## antiperovskite Ca3SnO (space group Pm-3m), uniaxial strain ε = +1.5% along [111]
MACE-MPA-0 (machine-learned potential) results
atomic volume: 23 Å^3/atom
observed: unstrained Ca3SnO (Pm-3m): volume 22.59 Å³/atom (diffraction)

## Au3Pd4 (space group I4/mmm)
DFT (LDA) results
density of states N(E) averaged over approximately E_F ± 0.2 eV: 1.056 states/eV per atom

## CaFeTeO6 (space group P312), ↑↑ spin arrangement
DFT-PBEsol results
net spin moment: 0.2 μB per atom

## TaWV2S8 (space group Pmm2), non-spin-polarized
r²SCAN+D3(BJ) results
unit-cell edge length a: 3.206 Å
length of lattice vector b: 12.09 Å
unit cell dimension c: 5.567 Å
mass density: 5.565 g/cm3
average nearest-neighbor distance: 2.371 Å